Computed values

With DFT (PBE), we obtain for Ca2PH (No. 227) an average volume per atom of 23.3 Å³/atom.
Calculations on CrSCl (No. 216) with DFT (PBE) yield a volumetric mass density of 3.15 g cm⁻³, an E_compound − E_competing phases of 34 meV per atom and a cohesive energy per atom of 3.77 eV/atom.
With r2SCAN+U, we obtain for MnTaNbO6 (P42nm) an average volume per atom of 11.8 Å³/atom.
With r2SCAN meta-GGA, we obtain for AcNaF4 (No. 143) a total magnetic moment per atom of 0.00 Bohr magnetons per atom.
With r2SCAN linear response, Monte Carlo, we obtain for BaMn2ThO6 (P4/mmm) (transition: Curie) a Curie point from linear-response theory of 574 K.
Calculations on ScTl2NaF6 (No. 225) with r2SCAN meta-GGA yield an average volume per atom of 15.7 Å³/atom.
Measurements on TlLi3 (Fm-3m) find a volume of 18.55 Å³/atom (diffraction). Calculations on TlLi3 (No. 225) with DFT (PBE) yield an average volume per atom of 18.6 Å³/atom.
Calculations on Cu3Tc4O12 (Im-3) with r2SCAN meta-GGA yield a heat of formation of -1.36 eV/atom.
Calculations on VCu2TlO4 (No. 114) with DFT (PBEsol) yield a heat of formation of -1.34 eV/atom.
Calculations on PbNi4Ce (No. 216) with r2SCAN meta-GGA yield a heat of formation of -0.22 eV/atom.
In the lab, AuK2P (Cmcm) shows a volume of 27.90 Å³/atom (diffraction). With HSE06 hybrid DFT, we obtain for AuK2P (No. 63) an average volume per atom of 28.7 Å³/atom.
With DFT (PBE), we obtain for LuSbF6 (P21/m) a calculated VBM–CBM gap of 4.80 eV.
Calculations on TaTiAlO6 (No. 102) with r2SCAN meta-GGA yield an average volume per atom of 10.3 Å³/atom.
Calculations on V2Fe4O11 (No. 150) with r2SCAN+rVV10 yield an average volume per atom of 11.9 Å³/atom.
Calculations on ZnCa2Li3N3 (No. 187) with r2SCAN meta-GGA yield an average volume per atom of 14.6 Å³/atom.
Calculations on Lu4O4SeS (No. 10) with DFT (PBE) yield a calculated lowest direct bandgap of 2.59 eV.
With HSE06 hybrid DFT, we obtain for ZrHfSr2O6 (No. 225) a calculated VBM–CBM gap of 5.10 eV.
Calculations on Ruddlesden–Popper V2Sr3O7 (No. 139) with r2SCAN+U (remark: the magnetic order is undecided) yield a largest atomic magnetic moment of 0.75 μ_B and a magnetisation μ_0M of 0.00 T.
When TaAgCs2S4 (Fddd) is measured, the volume is 32.40 Å³/atom (diffraction). With HSEsol, we obtain for TaAgCs2S4 (No. 70) an average volume per atom of 31.5 Å³/atom.
Experimentally, ZrI2 (Pmn21) has a volume of 31.73 Å³/atom (diffraction). With r2SCAN+D3, we obtain for ZrI2 (Pmn21) an average volume per atom of 32.2 Å³/atom.
Calculations on V2BeO6 (No. 2) (temperature: 800) with PET-MAD corrected by r2SCAN yield a thermal expansion anisotropy (α_max − α_min along the cell axes) from 300 K to 800 K in MD with a DFT-corrected potential of 2.4 10⁻⁶/K.
With r2SCAN+U, we obtain for FeHfP2O8 (No. 12) a largest atomic magnetic moment of 3.39 μ_B, a magnetisation μ_0M of 0.32 T and an E(lowest non-FM order) − E(FM) of 0.0 meV per magnetic atom.
With HSE06 hybrid DFT, we obtain for RuGaO4 (No. 14) a largest atomic magnetic moment of 1.53 μ_B, a magnetisation μ_0M of 0.00 T and an E(lowest non-FM order) − E(FM) of -114 meV per magnetic atom.
Calculations on MoH (No. 194) with DFT (PBE) yield a heat of formation of -0.01 eV/atom.